Computed values

Task: estimate the PBE result for ZnNa$_{2}$GeO$_{4}$ in Pc, #7.
Answer: atomic volume 13.8 A^3/atom
Measurements on it find a volume of 13.26 Å³/atom (diffraction).

Q: What does r²SCAN give for InPa$_{2}$Ge$_{2}$ in P4/mbm, #127?
A: The atomic volume is 22.6 A^3/atom.

Task: estimate the r²SCAN result for Sr2MnFeO6 in C2/m.
Answer: atomic volume 11.8 A^3/atom

Task: estimate the r2SCAN+U+rVV10 result for CrAsO4 in I41md.
Answer: atomic volume 9.5 A^3/atom